formula  space group  system  theory  result  experiment
Ir3TiAl4  P2/m  -  r2SCAN  mean atomic volume 14.1 Å³/atom  -
Hg5Mg3S8  #160  -  r2SCAN  ρ_calc 5.585 g cm⁻³; mean NN distance 2.501 Å; cell length a 4.130 Å; lattice constant c 80.43 Å; mean Hg-site bond distance (CN = 4) 2.559 Å  -
FeCo2Ge  P4/mmm  -  vdW-DF  calculated band-gap energy 0.00 eV  -
ZnPd3Sr2Ge4  #115  uniaxially strained by +1% along [001]  r2SCAN  mean atomic volume 19.9 Å³/atom  -
Al4Ir2Mn  #166  -  HSE12s  magnetic moment 0.52 μB per atom  -
BiOCl  -  sheet  r2SCAN  ionization energy 7.75 eV  -
CuCs2BrCl6  #139  -  PET-OMAD-S (machine-learned potential)  mean atomic volume 29.4 Å³/atom  -
PtZr3Hf3Sb2  #189  -  r2SCAN  mean atomic volume 21.5 Å³/atom  -
Al3Pd2Hf3  #189  -  PBEsol+DMFT  largest screened d-shell local moment in the paramagnetic phase 0.019 Bohr magnetons; highest instantaneous on-site magnetic moment of the d electrons 0.845 Bohr magnetons; quasiparticle mass renormalisation 1.006  -
Hf4TeSe3  #5  under biaxial strain of +0.8% in the (010) plane  PET-OMAD-S (machine-learned potential)  mean atomic volume 20.1 Å³/atom  -
U4Te3O4  #139  -  PBEsol  maximum atom-resolved spin moment 1.892 Bohr magnetons  -
AgScSrTe3  #12  -  MACE-MPA-0+D3(BJ) (machine-learned potential)  Debye temperature Θ_D from the average sound velocity 204.6 K  -
gamma-trititanium pentoxide  -  uniaxially strained by -2.4% along [100]  GFN1-xTB (tight binding)  mean atomic volume 9.4 Å³/atom  unstrained Ti3O5 (C2/c): volume = 10.68 Å³/atom (300 K, diffraction)
Zn3Be2SSe4  #119  -  LDA  average electron effective mass 0.16 mₑ  -
In3Au2Sb2  #42  6 GPa  r2SCAN  mean atomic volume 21.7 Å³/atom  -
Sb3Se4  #166  uniaxially strained by -3.6% along [11-20]  vdW-DF  density of states within about 0.2 eV of the Fermi energy 0.332 states/eV per atom; σ (uniaxial, tension positive) 0.061 GPa  -
HgMg2S2Te  #44  constrained to the Cd2HgS2Te lattice  MACE-MPA-0 (machine-learned potential)  B_0 32 GPa  -
Mn5Fe2Co3  P4/mmm  +2% biaxial strain in the (100) plane  PBEsol  lattice constant c 14.28 Å; ρ_calc 8.428 g cm⁻³; mean NN distance 2.429 Å; shortest Fe nearest-neighbour distance 2.418 Å; largest Fe–ligand distance in the first coordination shell 2.425 Å; strain component in the direction normal to (100) -2.221 %  -
BiIn2Se  #166  -  PET-OMat-S (machine-learned potential)  mean atomic volume 28.8 Å³/atom  -
CuRbF6  #148  -  HSE06  calculated band-gap energy 2.72 eV  -
C24H12Cl4N4O2S8  #2  6 GPa  PBEsol+D3(BJ)  density of states within about 0.4 eV of the Fermi energy 0.066 states/eV per atom  -
NbHf3C2Si2  #164  17% unlike-species pairs, P-3m1 ordering  PBEsol  formation enthalpy -0.80 eV atom⁻¹  -
SnGe4S3Te2  #160  under biaxial strain of +2.4% in the (0001) plane  LDA  mean atomic volume 23.3 Å³/atom  -
Ba2In2O5  Ima2  -  PBEsol  average electron effective mass 0.25 mₑ  -